Simulation summary

With r2SCAN+rVV10, we obtain for Al₂InP₃ (space group #182) (-3.6% (101̄0) biaxial strain) a mean atomic volume of 17 Å³ per atom.
Calculations on MgIn₂SnN₄ (space group #121) (lattice parameters set to MgGa₂SnN₄ values) with PET-OMat-S (machine-learned potential) yield a frequency of the lowest Γ-point optical mode (negative values denote imaginary frequencies) of 124.6 1/cm.
Calculations on Sr₂Ni₃ (space group #71) with r2SCAN yield a N(E) within ~0.2 eV of EF of 0.642 states/eV per atom, a GH of 23.27 GPa, an E_Hill of 60.19 GPa, a Poisson's ratio νH in the Hill approximation of 0.293, a longitudinal sound speed in the polycrystalline material of 3.722 km/s and a speed of sound (shear waves, polycrystal) of 2.013 km/s.
With PBEsol, we obtain for In4AsBi3 (space group R3m) a mean atomic volume of 35 Å³ per atom.
Calculations on Zn2Sc3InO8 (space group R-3m) (on the lattice of Zn2Al3InO8) with sX-LDA yield a theoretical band gap Eg of 5.1 eV.
With r2SCAN, we obtain for Sn3PbSi2 (space group Imm2) a maximum first-shell bond length around lead of 2.855 angstrom.
With AM05, we obtain for ZnAl4As4S (space group R3m) (on the lattice of ZnGa4As4S) a theoretical Eg^dir of 1.415 eV.
Calculations on RuNiZn₂ (space group #123) with BLYP yield a N(E) within ~0.2 eV of EF of 1.061 states/eV per atom and an average Fermi velocity of 2.852 10⁵ m/s.
With HSE06, we obtain for ordered Si₀.₅Sn₀.₅ (space group #38) a frequency of the lowest Γ-point optical mode (negative values denote imaginary frequencies) of 31.78 1/cm.
With MACE-MPA-0 (machine-learned potential), we obtain for YRhAl5 (space group P4/mmm) an elastic stiffness c44 of 84.00 GPa, a Poisson's ratio νH in the Hill approximation of 0.205, a longitudinal sound speed in the polycrystalline material of 6.905 km/s, a speed of sound (shear waves, polycrystal) of 4.207 km/s and a ΘD (elastic) of 526.8 K.
Calculations on PbCd₄Te₂Se₃ (space group #8) with HSEsol+SOC yield a theoretical Eg^dir of 1.924 eV.
With PET-OMat-S (machine-learned potential), we obtain for Sc₂TiTe₄ (space group #65) a GH of 27.70 GPa, an E_Hill of 68.92 GPa, a Poisson's ratio νH in the Hill approximation of 0.244, a longitudinal sound speed in the polycrystalline material of 3.852 km/s, a speed of sound (shear waves, polycrystal) of 2.241 km/s and a ΘD (elastic) of 244.1 K.
Calculations on La₂Ge₂S₃OCl₂ (space group #6) with PBEsol (remark: doubtful) yield a mean high-frequency relative permittivity of 4.980 and a directionally averaged long-wavelength refractive index of 2.232.
Calculations on CuTaO3 (space group R-3) with r2SCAN yield a theoretical band gap Eg of 1.6 eV. In the lab, CuTaO3 (R-3c) shows a band gap of 2.23 eV (powder, diffuse reflectance).
With LDA, we obtain for MgCd3SeTe3 (space group R3m) a me* of 0.06 m₀.
With HSE06, we obtain for Ir2Hg5 (space group C2/m) (remark: without LO-TO splitting) a highest-frequency Γ mode without LO–TO splitting of 173 1/cm.